First-principles data

When cubic titanium carbide is calculated with r²SCAN, the ρ(300 K) is 12 uOhm cm. As measured, it has a resistivity of 52.5 μΩ cm (cubic). We ran GGA-PBEsol on hcp lithium (space group P63/mmc, No. 194) and found that its ρ(300 K) is 10 uOhm cm. Experiment gives Li (Im-3m) a resistivity of 9.47 μΩ cm (298 K). We ran GGA-PBEsol on TiRu (space group Pm-3m, No. 221) (fixed ZrRu cell) and found that its ρ(300 K) is 12 uOhm cm. When RuW2MoC4 (space group Pmm2, No. 25) (fixed TaW2MoC4 cell) is calculated with GGA-PBEsol, the ρ(300 K) is 30 uOhm cm. We ran r²SCAN on titanium (space group P6/mmm, No. 191) (P = 12 GPa) and found that its ρ(300 K) is 44 uOhm cm. In experiments on Ti (phase not stated) at ambient pressure, the resistivity is 42 μΩ cm (273 K, bulk metal). When NiAs-type nickel(II) telluride (space group P63/mmc, No. 194) is calculated with GGA-PBEsol, the ρ(300 K) is 16 uOhm cm. We ran r²SCAN on diyttrium carbide (space group R-3m, No. 166) and found that its ρ(300 K) is 60 uOhm cm. Experiment gives Y2C (R-3m) a resistivity of 217 μΩ cm (polycrystal, 300 K). We ran GGA-PBEsol on VMoN2 (space group Imm2, No. 44) and found that its ρ(300 K) is 12 uOhm cm.